DFT results

Nb3O8W (space group Cmmm), under 12 GPa pressure by rSCAN -> density of states within about 0.4 eV of the Fermi energy 0.402 states/eV per atom
N6SnTi5 (space group C2/m) by r2SCAN meta-GGA -> density of states within about 0.4 eV of the Fermi energy 0.444 states/eV per atom
CaCdIn10 (space group P6/mmm) by r2SCAN meta-GGA -> density of states within about 0.4 eV of the Fermi energy 0.453 states/eV per atom
ZrPd4Te5Se5 (space group P3m1) by vdW-DF-cx -> density of states within about 0.4 eV of the Fermi energy 0.453 states/eV per atom
Co8NbTiW2 (space group P3m1) by vdW-DF-cx -> density of states within about 0.4 eV of the Fermi energy 1.472 states/eV per atom, spin polarization near E_F -1.88 %, largest atomic spin magnetic moment 0.271 μB
Na9Sn4 (space group Cmcm), (001) in-plane biaxial strain of +2% by DFT (PBEsol) -> density of states within about 0.4 eV of the Fermi energy 0.291 states/eV per atom, strain energy per atom 3.669 meV per atom, average of the two in-plane principal stresses (tension taken as positive) 1.016 GPa
HfZr2NbO8 (space group P-4m2), +0.75% biaxial strain in the (001) plane by DFT-LDA (remark: doubtful: the average over energy may be far from the value at the Fermi level itself, and can even change the other way) -> density of states within about 0.4 eV of the Fermi energy 0.254 states/eV per atom
C2GeSi3 (space group Cm) by r2SCAN+rVV10 -> density of states within about 0.4 eV of the Fermi energy 0.118 states/eV per atom
CrN (space group I4/mmm), (001) in-plane biaxial strain of -3% by DFT (PBEsol) -> density of states within about 0.4 eV of the Fermi energy 0.760 states/eV per atom, largest atomic spin magnetic moment 1.967 μB, average of the two in-plane principal stresses (tension taken as positive) -24.64 GPa; vs expt.: unstrained CrN (orthorhombic antiferromagnetic, Pnma): ordered moment 2.36 μB (for Cr, neutron diffraction)
TiTaNbAl9 (space group Fmm2), +4.5% shear strain between [001] and [010] by WC -> density of states within about 0.4 eV of the Fermi energy 0.272 states/eV per atom
AlCo (space group P-3m1), using the CoFe cell parameters by DFT (PBE) -> density of states within about 0.4 eV of the Fermi energy 0.825 states/eV per atom, largest atomic spin magnetic moment 0.855 μB
Al10CoTa (space group R-3), (0001)-plane biaxial strain: -2.4%, cell clamped out of plane by WC -> density of states within about 0.4 eV of the Fermi energy 0.342 states/eV per atom
Hf2WMo3N6 (space group P3m1), -0.8% uniaxial strain along [0001] by DFT (PBEsol) -> density of states within about 0.4 eV of the Fermi energy 0.389 states/eV per atom, strain energy per atom 1.337 meV per atom, applied uniaxial stress (σ > 0 for tension) -5.080 GPa
Ta8CN7 (space group Pm), +1.5% uniaxial strain along [100] by DFT (PBEsol) -> density of states within about 0.4 eV of the Fermi energy 0.296 states/eV per atom, strain energy per atom 2.164 meV per atom, applied uniaxial stress (σ > 0 for tension) 3.610 GPa
Au3CuSn4 (space group Pmma) by MS2 -> density of states within about 0.4 eV of the Fermi energy 0.358 states/eV per atom
Ge3Pt8Si5 (space group Pm) by DFT (PBE) -> density of states within about 0.4 eV of the Fermi energy 0.250 states/eV per atom